cubic HfCoPdIn (F-43m); GGA-PBEsol; unit-cell edge length a: 6.343 angstrom; density: 11.94 g/cm³; mean NN distance: 2.747 angstrom
RbGeBiI6 (P312); GGA-PBEsol; average electron effective mass: 0.51 m0
tetragonal Co9B2Ge4 (I-42m), uniaxial [001] strain of +4.5%, laterally clamped; SevenNet-0 (machine-learned potential); strain energy Es: 14.96 meV per atom; uniaxial tensile stress (negative in compression): 9.414 GPa
hexagonal Mg2Ga (P-62c); GGA-PBEsol; cell volume per atom: 20 Å3/atom [measured: volume = 20.15 Å³/atom (diffraction)]
orthorhombic CdTiN2 (Pna21); GGA-PBEsol (remark: doubtful: two programs disagree under PBEsol); average electron effective mass: 1.65 m0
hexagonal CaAs (P-62m), +0.5% [0001] uniaxial strain; GGA-PBEsol; density of states N(E) averaged over approximately EF ± 0.4 eV: 0.150 states/eV per atom; strain energy Es: 0.189 meV per atom; uniaxial tensile stress (negative in compression): 0.438 GPa
orthorhombic TiNbCo5Ni (Pmm2); GGA-PBEsol; density of states N(E) averaged over approximately EF ± 0.2 eV: 1.040 states/eV per atom; spin polarization near the Fermi level: -29.18 %; largest single-site spin moment (m_max): 0.847 μ_B
trigonal TaTi2O6 (P312); r²SCAN; density: 6.359 g/cm³; mean NN distance: 1.997 angstrom
NbMnRuGa (F-43m); GGA-PBEsol; bulk elastic modulus: 233 GPa
hexagonal SrIr2In9 (P6/mmm), -2.4% equibiaxial strain in (11-20); LDA; density of states N(E) averaged over approximately EF ± 0.4 eV: 0.325 states/eV per atom
Hf4InC2Sb (P-6m2); SevenNet-l3i5 (machine-learned potential) (remark: without LO-TO splitting); highest phonon wavenumber at q = 0 (without LO–TO splitting): 502 cm^-1
monoclinic C20H8N2S4 (P21); HSE12; theoretical direct gap Eg,dir: 2.620 eV; hole conductivity effective mass (directional harmonic mean): 3.418 m0
orthorhombic lead dichloride, applied [010]–[100] shear of +2.25%; r²SCAN (remark: doubtful: the result may have an error that comes from the set-up or the analysis); average electron effective mass: 0.85 m0
orthorhombic ordered In0.5Al0.5S (Pnma); LDA; theoretical direct gap Eg,dir: 1.185 eV
orthorhombic IrPtSi2 (Pmc21); r²SCAN; formation energy from the elements: -0.8 eV/atom
trigonal Nb3WSi2C6 (P3m1), applied [11-20]–[0001] shear of +3%; r²SCAN; strain energy Es: 1.717 meV per atom; shear stress component: 1.470 GPa
tetragonal K3TaSe4 (I-42m); LDA; formation energy from the elements: -1.0 eV/atom
monoclinic ordered Mo0.75W0.25O3 (Cm), +1% equibiaxial strain in (001); HSE06; theoretical E_gap: 3.1 eV
cubic RbKNaAuF6 (F-43m); GGA-PBEsol; formation energy from the elements: -2.0 eV/atom
BaVBr6 (R-3); GGA-PBEsol; density: 4.983 g/cm³; mean NN distance: 2.571 angstrom; unit-cell edge length a: 9.589 angstrom; c-axis lattice parameter: 8.382 angstrom; average distance from the Br site to its first coordination shell: 2.454 angstrom
orthorhombic MgHg2SeTe2 (Immm); GGA-PBEsol; density: 8.235 g/cm³; mean NN distance: 2.870 angstrom; unit-cell edge length a: 4.200 angstrom; b-axis lattice constant: 5.743 angstrom; c-axis lattice parameter: 12.70 angstrom; ⟨d⟩ from the Hg site to its 6 NNs: 2.964 angstrom
monoclinic C16H6Cl2N4 (P21/c), P = 1 GPa; RS-DDH (remark: doubtful: the cell may not be fully relaxed); theoretical E_gap: 2.6 eV
tetragonal K3SiBr7 (P4/mbm); r²SCAN; formation energy from the elements: -1.5 eV/atom
cubic VW (Pm-3m); MACE-MPA-0 (machine-learned potential); cell volume per atom: 15 Å3/atom